First-principles data

Within optB86b-vdW, tetragonal Mn3Co3GaSi (space group #99) is found to have a density of states within about 0.2 eV of the Fermi level of 0.853 states/eV per atom, a spin polarisation near the Fermi level of 0.59 % and a largest spin moment on one atom of 2.050 μB.
rhombohedral ordered GeS0.5Se0.5 (space group #166) (at 2 GPa) was studied in GW (G₀W₀@PBE) (remark: doubtful: the gap is so narrow that the bands may be crossed or inverted), where its calculated smallest direct gap equals 0.051 eV. In experiments on GeS0.5Se0.5 (alloy, Pnma) at ambient pressure, the smallest direct gap is 1.38 eV (polarised absorption and photoreflectance).
Within optB88-vdW, Fe6PtNi (space group P4/mmm) (+2% biaxial strain in the (001) plane) is found to have a density of states within about 0.2 eV of the Fermi level of 0.977 states/eV per atom, a spin polarisation near the Fermi level of -63.42 % and a largest spin moment on one atom of 2.686 μB.
Within PBEsol, hexagonal Sc2TiN2O2 (space group #187) is found to have a density of 4.036 g/cm³, a mean distance to the nearest neighbour of 2.065 Å, a lattice constant a of 3.193 Å, a lattice constant c of 9.219 Å and a mean distance from the Ti site to its 3 nearest neighbours of 1.843 Å.
orthorhombic YNbCoAu (space group #38) (-1.5% uniaxial strain along [001]) was studied in r2SCAN, where its calculated band gap equals 0.00 eV.
monoclinic ordered Hf0.5Ti0.5O2 (space group #12) was studied in SevenNet-l3i5 (machine-learned potential), where its volume equals 13.5 Å³ per atom.
Within PET-OMat-S (machine-learned potential), W2MoCrC4 (space group Pmm2) (Pmm2 order with 44% unlike pairs) is found to have a volume of 10.0 Å³ per atom.
Within MACE-MPA-0 (machine-learned potential), monoclinic MnFe3 (space group #12) (remark: doubtful) is found to have an energy of formation of 0.06 eV per atom.
rhombohedral InGaO3 (space group #155) was studied in PBEsol, where its volume equals 11.2 Å³ per atom. Experimentally, InGaO3 (P63/mmc) has a volume of 11.42 Å³/atom (diffraction).
PtNiGeSi (space group Pmn21) (+2.4% biaxial strain in the (100) plane) was studied in PBE, where its energy relative to the unstrained cell equals 9.179 meV/atom and its mean in-plane stress, positive in tension equals 3.793 GPa.
Within PBE+D3(BJ), orthorhombic W3TiSe6Te2 (space group #25) is found to have a density of 8.642 g/cm³, a mean distance to the nearest neighbour of 2.570 Å, a lattice constant a of 3.361 Å, a lattice constant b of 13.00 Å, a lattice constant c of 5.842 Å and a mean distance from the Ti site to its 6 nearest neighbours of 2.609 Å.
Within rev-vdW-DF2, monoclinic Ru2IrNiSi8 (space group #10) (+1% biaxial strain in the (001) plane) is found to have a density of states within about 0.4 eV of the Fermi level of 0.430 states/eV per atom.